Simulation summary

Au₂Bi intermetallic (Fd3̄m, no. 227), under 1.5 GPa pressure | PET-OMAD-S (machine-learned potential) | volume: 20.6 Å³ per atom [observed: Au2Bi (Fd-3m) at ambient pressure: volume = 20.87 Å³/atom (diffraction)]
Eu₂SmRu₆Sn₅ intermetallic (Immm, no. 71) | PBE+U | volume: 21.2 Å³ per atom
tantalum niobium oxide TaNbO₅ (Pmc2₁, no. 26), +2.4% (010) biaxial strain | PET-MAD-S 1.6 (machine-learned potential) | volume: 18.4 Å³ per atom
SrBiO2Cl (Cmcm) | LDA | volume: 18.6 Å³ per atom
scandium aluminum nitride Sc₂AlN₃ (P4/mmm, no. 123) | PET-MAD-S 1.6 (machine-learned potential) | volume: 10.4 Å³ per atom
titanium niobium oxide TiNbO₄ (P4̄2₁m, no. 113) | MACE-MPA-0 (machine-learned potential) | volume: 11.5 Å³ per atom
D022 VAl₃ (I4/mmm, no. 139) | r2SCAN | volume: 14.4 Å³ per atom
chromium niobium oxide CrNbO₄ (I4̄m2, no. 119), +1% (110) biaxial strain | PBEsol | volume: 11.9 Å³ per atom
ordered Hf₀.₂₅Zr₀.₂₅Ti₀.₅O₂ (C222, no. 21), -2% (100) biaxial strain | r2SCAN | volume: 12.6 Å³ per atom
AgAl₃ intermetallic (P4/mmm, no. 123) | EAM (force field) | volume: 16.6 Å³ per atom
low-temperature Na₂Ti₃Cl₈ | r2SCAN | volume: 21.4 Å³ per atom [observed: volume = 22.04 Å³/atom (diffraction)]
Zr₄HfC₂N₃ (I4/mmm, no. 139) | PBEsol | volume: 12.1 Å³ per atom
CaMg₁₄Nb intermetallic (P6̄m2, no. 187), +1.6% (0001) biaxial strain | PET-OMat-S (machine-learned potential) | volume: 23.7 Å³ per atom
cubic Rb₂KGaF₆ | PBEsol | volume: 17.1 Å³ per atom
Cd6S3Se2Te (Cm) | Stillinger-Weber (force field) | volume: 27.2 Å³ per atom
ordered Hf₀.₈Ti₀.₂N (C2/m, no. 12) | PBE | volume: 11.4 Å³ per atom